Q: What does GFN1-xTB (tight binding) give for Al4PAs3 (Pmm2) (+1% biaxial strain in the (001) plane)?
A: The cell volume per atom is 21.7 Å³ per atom.

Q: What does PET-OMat-S (machine-learned potential) give for Ag2MnGeSe4 (I-42m) (remark: not the ground state)?
A: The cell volume per atom is 22.4 Å³ per atom.

Task: estimate the PBE result for Co3S4 (Fd-3m).
Answer: cell volume per atom 14.3 Å³ per atom
In experiments on it, the volume is 14.91 Å³/atom (diffraction).

Task: estimate the vdW-DF-C09 result for BST50 (Pm) (at 1.5 gigapascals).
Answer: cell volume per atom 12.2 Å³ per atom

Task: estimate the MACE-MPA-0 (machine-learned potential) result for δ-titanium hydride (at 4.5 gigapascals).
Answer: cell volume per atom 6.9 Å³ per atom
As measured, TiH2 (Fm-3m) at ambient pressure has a volume of 7.25 Å³/atom (diffraction).

Task: estimate the r2SCAN result for TiSi₃C₄ (P3m1).
Answer: cell volume per atom 11.0 Å³ per atom

Q: What does PBEsol give for YFe4Al8 (I4/mmm) (-0.8% biaxial strain in the (001) plane)?
A: The cell volume per atom is 14.0 Å³ per atom.

Q: What does PBEsol give for GaScO₃ (R3c)?
A: The cell volume per atom is 10.6 Å³ per atom.

Q: What does PET-OMat-S (machine-learned potential) give for Ni₈CoFe₂Mn (Pmm2) (-1.2% strain applied along the [010] axis)?
A: The cell volume per atom is 11.1 Å³ per atom.

Task: estimate the GFN1-xTB (tight binding) result for AlGa₆P₃As₄ (R3m) ((0001)-plane biaxial strain: +2%).
Answer: cell volume per atom 23.6 Å³ per atom

Q: What does GFN1-xTB (tight binding) give for PbSi₄CGe₄ (R3m) (at 6 gigapascals)?
A: The cell volume per atom is 19.6 Å³ per atom.

Q: What does LDA give for HfTiC₂ (P6₃mc)?
A: The cell volume per atom is 13.4 Å³ per atom.